crystal; symmetry; functional; V/N [A^3/atom]; experimental value
rhombohedral Ag3AmSe3; R-3; DFT-r2SCAN; 24.3; -
monoclinic La2RuZn6; C2/m; DFT-r2SCAN; 19.4; -
monoclinic KAgYCl5; C2/c; r²SCAN+rVV10; 28.5; -
triclinic C3H7NO; P-1; r²SCAN+rVV10; 7.9; -
monoclinic SrMnSn2Br8; P2/m; r²SCAN+U+rVV10; 32.9; -
monoclinic RbMn2Br6; C2/m; r²SCAN+U+rVV10; 34.2; -
orthorhombic Zr3PdPt2ZnIn2; Amm2; DFT-r2SCAN; 18.8; -
rhombohedral Mg2Pd3In2; R-3m; DFT-r2SCAN; 18.5; -
orthorhombic SrAuInGa2; Imm2; DFT-r2SCAN; 22.8; -
triclinic PbZnBP2O9; P-1; DFT-r2SCAN; 12.1; -
orthorhombic C5H9O4PS; Pna2_1; r²SCAN+rVV10; 9.3; volume = 10.00 Å³/atom (292 K, diffraction)
RbLi2Br3; Immm; r²SCAN+rVV10; 26.9; -
orthorhombic Eu5V3O7S6; Pmmn; DFT-r2SCAN; 15.7; volume = 15.28 Å³/atom (diffraction)
cubic Tl4AgNp3O12; Im-3m; DFT-r2SCAN; 16.2; -
monoclinic Na5TlSe4; P2_1/m; r²SCAN+rVV10; 26.0; -
Rb2Ga2Te3; C2/m; r²SCAN+rVV10; 36.0; -
orthorhombic LaAu2Sb; Pmmn; DFT-r2SCAN; 24.2; -
Rb2HgTeO4; I-4; r²SCAN+rVV10; 24.5; -
monoclinic Tl3Br7F; Cm; r²SCAN+rVV10; 30.7; -
K2RaBr6; P-1; r²SCAN+rVV10; 34.6; -
monoclinic AgOs(PO4)2; C2/m; DFT-r2SCAN; 13.4; -
triclinic C10H6F3LiN6; P-1; r²SCAN+rVV10; 11.9; -
monoclinic YPd3Ge2; C2/m; DFT-r2SCAN; 17.5; -
monoclinic Cs2RbOsO4; C2; DFT-r2SCAN; 22.3; -
tetragonal V4Ru5Cu; P4/mmm; DFT-r2SCAN; 13.2; -
monoclinic PdAuSn4; P2_1/c; DFT-r2SCAN; 23.7; -
tetragonal Ag3F4; I4/mmm; DFT-r2SCAN; 14.8; -
tetragonal Y2GaSi2; P4/mbm; DFT-r2SCAN; 20.6; -
trigonal AgPtAuF6; P-31c; DFT-r2SCAN; 14.7; -
tetragonal Cu3Ag; I4/mmm; DFT-r2SCAN; 12.9; -
tetragonal MgHfPd4Zn2; P4/mmm; DFT-r2SCAN; 15.4; -
rhombohedral Li2MgNiF6; R3; r²SCAN+U; 10.0; -